Simulation summary

With DFT (LDA), we obtain for cubic TiNbRh4 (space group #216) (remark: doubtful: it includes the strain energy of another functional's geometry) an E_f of -0.25 eV/atom.

With DFT-PBEsol, we obtain for orthorhombic WMnCo2P2 (space group #31) (under biaxial strain of +1% in the (100) plane) an atomic volume of 11.5 Å3/atom.

With PET-OMAD-S (machine-learned potential), we obtain for hexagonal zinc telluride (space group #186) a GH of 23.25 GPa, a Young's modulus E in the Hill approximation of 60.09 GPa, a C11 of 81.66 GPa, a C12 of 36.82 GPa, a C13 of 25.94 GPa and a C33 of 93.84 GPa. In experiments on ZnTe (F-43m), the shear modulus is 23.4 GPa and the Young's modulus is 61.1 GPa.

With DFT-PBE, we obtain for trigonal Ga2NP (space group #156) (under biaxial strain of -1% in the (0001) plane) an atomic volume of 15.9 Å3/atom.

With GFN1-xTB (tight binding), we obtain for tetragonal In2AsP (space group #115) (+2% uniaxial strain parallel to [001]) (remark: without LO-TO splitting) an ω_max(Γ) of 324 cm-1.

With SevenNet-l3i5 (machine-learned potential), we obtain for orthorhombic indium oxide (space group #62) an E_f of -1.37 eV/atom. When In2O3 (Ia-3) is measured, the formation enthalpy is -930.9 kJ/mol (298 K).

Calculations on a freestanding sheet of tin selenide with DFT-PBE yield a mean NN distance of 2.740 Å, a thickness between the outermost atoms of 1.560 Å, a lattice parameter a of 3.901 Å and a Sn-site bond length averaged over the 3 nearest neighbours of 2.740 Å.

With DFT-r2SCAN, we obtain for cubic dibarium silicide (space group #225) an atomic volume of 43.0 Å3/atom.

With PBE+D3(BJ), we obtain for rhombohedral zinc germanium nitride (space group #166) (remark: without LO-TO splitting) an ω_max(Γ) of 623 cm-1. Experimentally, ZnGeN2 (Pna21) has a highest zone-centre phonon of 785.9 cm⁻¹ (single crystal, polarized micro-Raman).

With DFT-PBE, we obtain for trigonal CdHgSe2 (space group #156) (-0.75% uniaxial strain parallel to [1-100]) (remark: without LO-TO splitting) an ω_max(Γ) of 169 cm-1.

Calculations on double perovskite Ba2ZnMoO6 with DFT-PBE yield a softest optical mode frequency at q = 0 (negative if unstable) of 98.50 cm-1.

Calculations on hexagonal AlBNAs (space group #187) with PET-MAD-S 1.6+D3(BJ) (machine-learned potential) yield a C44 of 4.21 GPa.

Calculations on FeNiSbBr (space group P3m1) with DFT-PBEsol yield an E_f of 0.12 eV/atom.

With r2SCAN+D3(BJ), we obtain for Na2CuF4 (space group P21/c) (remark: doubtful) an electron effective mass m* of 5.87 mₑ.

Calculations on Cu12Sn3Sb (space group Pmm2) (+1.5% biaxial strain in the (001) plane) with PET-OMat-S (machine-learned potential) yield a strain-induced change in total energy of 2.163 meV atom⁻¹ and an average in-plane stress (tensile positive) of 1.628 GPa.

With PET-OMat-S (machine-learned potential), we obtain for tetragonal W3P (space group #121) an atomic volume of 14.9 Å3/atom.

With rSCAN, we obtain for cubic SiSb2 (space group #205) a density of states within about 0.4 eV of the Fermi energy of 0.387 states/eV per atom.

With rVV10, we obtain for monoclinic Pd2TeSeS2 (space group #4) a density of states within about 0.4 eV of the Fermi energy of 0.175 states/eV per atom.

With rev-vdW-DF2, we obtain for trigonal HfZr2S6 (space group #164) (shear strain of +2.25% between the [1-100] and [11-20] directions) a calculated electronic band gap of 0.71 eV.

Calculations on cubic sodium iodide (space group #225) (under biaxial strain of +1% in the (111) plane) with AM05 yield a hole conductivity effective mass (directional harmonic mean) of 0.800 mₑ, a strain-induced change in total energy of 0.206 meV atom⁻¹ and an average in-plane stress (tensile positive) of 0.239 GPa.

Calculations on Ag2Se (space group I4/mmm) with PBE+D3 yield an E_f of -0.01 eV/atom. Measurements on Ag2Se (P212121) find a formation enthalpy of -37.67 kJ/mol.

Calculations on trigonal Ga3Al3As5Sb (space group #156) (under biaxial strain of +2% in the (0001) plane) with DFT-HSE06 yield a calculated electronic band gap of 0.56 eV.

With SevenNet-0 (machine-learned potential), we obtain for trigonal SnZn3O4 (space group #156) an atomic volume of 13.9 Å3/atom.

With DFT-r2SCAN, we obtain for HfTi3Nb2N6 (space group P4/mmm) a lattice parameter a of 3.084 Å, a lattice constant c of 13.05 Å, a mass density of 7.921 g/cc and a mean NN distance of 2.124 Å.

Calculations on trigonal PbSi5C5Sn (space group #156) with r2SCAN+rVV10 yield a density of states within about 0.4 eV of the Fermi energy of 0.112 states/eV per atom.

With DFT-PBEsol, we obtain for monoclinic ZrSiN2O (space group #9) an atomic volume of 15.3 Å3/atom.

With DFT-r2SCAN, we obtain for tetragonal Pb4SSe3 (space group #123) (-4.5% uniaxial strain parallel to [001]) a softest optical mode frequency at q = 0 (negative if unstable) of -43.41 cm-1.

With DFT-PBE, we obtain for monoclinic Pb2SbTaS6 (space group #12) (remark: doubtful) a hole conductivity effective mass (directional harmonic mean) of 0.470 mₑ.

Calculations on cubic ScIn3N4 (space group #221) (under biaxial strain of -4.5% in the (001) plane) with DFT-PBE yield a softest optical mode frequency at q = 0 (negative if unstable) of -139.4 cm-1.

With AM05, we obtain for tetragonal NaCuCl2 (space group #123) an atomic volume of 18.6 Å3/atom.

Calculations on cubic iridium monosilicide (space group #198) (+1% uniaxial strain parallel to [001]) with DFT-PBEsol (remark: without LO-TO splitting) yield an ω_max(Γ) of 361 cm-1.

Calculations on hexagonal sodium sulfide (space group #194) (pressurized to 4 GPa) with GW (G0W0@PBE) yield a calculated smallest valence-to-conduction band gap at the same k-point of 3.606 eV.